Simulation summary

[r²SCAN] CaCuSi2 in P21/m, monoclinic: crystal density = 3.78 g/cc, signed distance to the hull of all other phases (positive above) = 34 meV/atom, cohesive energy = 4.26 eV/atom, density of states at the Fermi level = 0.18 per eV per atom
[r²SCAN] (0001) Mg5Hf3 surface in P-6m2, hexagonal, slab: large: O adsorption energy (r2SCAN) = -2.029 eV
[r²SCAN+rVV10] Sc2Nb3Si3 in Amm2, orthorhombic: atomic volume = 17 A^3/atom
[r²SCAN+rVV10] BiScSe3 in Pnma, orthorhombic: Wulff-shape surface energy Σγ_hkl A_hkl/ΣA_hkl = 0.39 J/m², relative area of the most exposed facet family in the Wulff construction = 49 %, ECS flatness = 1.917, equilibrium crystal shape (ECS) elongation = 1.1, E_f of a 5 nm nanoparticle = -1.093 eV/atom
[r²SCAN] SrCaHf2O6 in Imm2, (130) surface: surface energy σ = 1.5 J/m²
[r²SCAN] Cd2In2O5 in Ima2, orthorhombic: crystal density = 7.19 g/cc, signed distance to the hull of all other phases (positive above) = 119 meV/atom, cohesive energy = 3.83 eV/atom
[r²SCAN+rVV10, against HSE06's band edges] Zn3TeSe2 in Cc, monoclinic, Bi replacing Te: EA − EV = 0.95 eV, depth ΔE of the deepest defect level from the closer of Ec and Ev = 0.95 eV, photon energy ħω_max at the maximum of the defect emission band = 1.02 eV, classical capture barrier = 0.86 eV
[r²SCAN] TbNiB4 in I4/mmm, (111) surface (remark: on (111), with the saddle 0.69 eV below the gas): dissociative adsorption barrier of gas-phase H2S (r2SCAN) = 0.00 eV
[GGA-PBEsol] Hf5Si4 in P41212, tetragonal: incompressibility = 155 GPa
[r²SCAN+U] Ti2V2O7 in C2/m, monoclinic: surface oxygen vacancy formation energy = 4.69 eV
[r²SCAN, against HSE06's band edges] Nb2MoO8 in P1, triclinic, Zr replacing Nb: donor ionization energy ΔED from the conduction band edge = 2.05 eV, depth ΔE of the deepest defect level from the closer of Ec and Ev = 1.24 eV, EA − EV = 1.24 eV, classical capture barrier = 0.21 eV, acceptor-related emission peak energy = 1.01 eV
[r²SCAN, against HSE06's band edges] Y2MoO6 in C2/c, interstitial Ni: donor ionization energy ΔED from the conduction band edge = 0.75 eV, depth ΔE of the deepest defect level from the closer of Ec and Ev = 1.01 eV
[HSE] ThCCl in C2/m, monoclinic: calculated band-gap energy = 0.0 eV
[r²SCAN] A15 Mo3Ga in Pm-3n, cubic: net magnetic moment μ = 0.0 μB per atom
[r²SCAN] (01-12) Mg3InGaO6 surface in R3m, rhombohedral (remark: may be polar): surface energy σ = 1.6 J/m²
[r²SCAN] (210) ErMnGe surface in Pnma, orthorhombic: molecular NH3 adsorption energy (DFT, r2SCAN) = -1.21 eV
[r²SCAN+rVV10] TiSi2O6 in C2/c, (100) surface: surface energy σ = 0.9 J/m²
[RPBE] (130) Y6SnS4 surface in Cmcm, orthorhombic (remark: on (130), next to Y): RPBE energy barrier for dissociative chemisorption of H2(g) = 0.11 eV, RPBE energy of the H2 dissociation transition state relative to the gas-phase molecule and clean surface = 0.11 eV, DFT-RPBE energy of side-by-side H2 dissociation products = -0.79 eV
[HSE] InAl2As3 in Cc, monoclinic: calculated band-gap energy = 2.0 eV
[r²SCANh] Sr23MgSn4O32 in Cmmm: calculated band-gap energy = 3.8 eV
[an estimate of Ce³⁺'s light (r²SCAN+U ΔSCF and a learned potential's force constants)] Sr5B4TeO14 in P4/mnc: estimated Ce³⁺ Stokes shift = 0.62 eV, estimated PL linewidth of each Ce(III) doublet component at T = 300 K = 347 meV
[band alignment (HSE06, as a correction to r²SCAN+rVV10)] (110) Cu2ZnSiTeS3 surface in Cm, monoclinic (remark: from the mean of two faces 1.1 eV apart; a learned potential puts a cut that couldn't be used 0.06 J/m² lower): HSE06 driving force for photocatalytic H₂ evolution at pH 7 = 0.53 eV, depth of the valence band edge below the water oxidation level at pH 7 with the HSE06 hybrid functional = 0.12 eV, HSE06 limiting driving force for water splitting at pH 7 on the most stable surface = 0.12 eV
[r²SCAN+rVV10] HoCuSeS in P3m1, trigonal: crystal density = 6.65 g/cc, signed distance to the hull of all other phases (positive above) = 6 meV/atom
[QSGW] high-temperature tetragonal niobium oxide phosphate: calculated band-gap energy = 7.2 eV
[DD-r²SCANH with spin-orbit coupling] Cd5SeS4 in I-4m2, tetragonal: offset of the lowest direct gap above the band gap computed with DD-r²SCANH = 0.00 eV
[r²SCAN, against HSE06's band edges] gallium orthotantalate in Pnc2, orthorhombic, Rh replacing Ga: donor ionization energy ΔED from the conduction band edge = 3.21 eV, EA − EV = 4.10 eV, depth ΔE of the deepest defect level from the closer of Ec and Ev = 1.87 eV
[r²SCAN] (001) SnNbO4 surface in Cm, monoclinic: surface energy σ = 0.7 J/m²
[r²SCAN] CaZr4Te2Se6 in C2/m, monoclinic: incompressibility = 37 GPa
[r²SCAN+rVV10] TiTa6W5 in Immm, (001) surface: surface energy σ = 3.2 J/m²
[r²SCAN] (101) chalcopyrite copper indium selenide surface: surface energy σ = 0.4 J/m²
[r²SCAN] Ta2V3C4 in C2/m, dilute O solute: ΔH_sol(O on C site) = -3.37 eV, E_sol(O_C) at the solubility limit = 0.79 eV, O_C defect relaxation volume ΔV_rel = 1.2 Å³
[HSE] zinc-blende aluminum monophosphide, carriers: holes: smallest eigenvalue of the hole effective mass tensor (HSE06, spin-orbit interaction neglected) = 0.59 m_0, mh* (HSE06, no SOC, heaviest direction) = 0.59 m_0, assured valence-band density of states effective mass at the HSE06 level without spin–orbit interaction = 2.32 m_0, p-type Fermi surface complexity factor calculated with HSE06 neglecting spin–orbit interaction = 7.8, assured hole Fermi surface complexity factor (HSE06, without SOC) = 7.8, non-SOC HSE06 minimum direct energy separation between VB and VB−1 near the valence band top = 0.00 eV